Within r2SCAN+D3(BJ), a hafnium substitutional (HfSb) in rhombohedral elemental antimony (1-in-54 replacement) (remark: doubtful) is found to have a density of states N(E) averaged over approximately EF ± 0.4 eV of 0.279 states/eV per atom.

Co4Zn(1 0 0) (I4/m, #87) (film thickness 8.3 Å) was studied in HISS (remark: doubtful: the cells may be in different spin or electronic states, so their differences needn't come from the stated change), where its magnetic moment equals 1.4 μ_B/atom.

A silver substitutional (AgSi) in hexagonal diamond elemental silicon (1-in-48 replacement) was studied in HSEsol (remark: doubtful), where its calculated largest energy gap near the Fermi level equals 0.251 eV and its total magnetization of the cell equals 1 μ_B. In the lab, undoped Si (4-layer polytype, P63/mmc) shows a band gap of 1.2 eV (optical transmission).

A neutral vacancy on the oxygen sublattice (v(O)) (next to 2 Fe and 4 Mg) in Mg6VFeO8 (P4/mmm, #123) (32-atom supercell) was studied in r2SCAN, where its mean radial displacement of the defect's first coordination shell (positive outward) equals -0.056 Å and its maximum host-atom displacement equals 0.274 Å.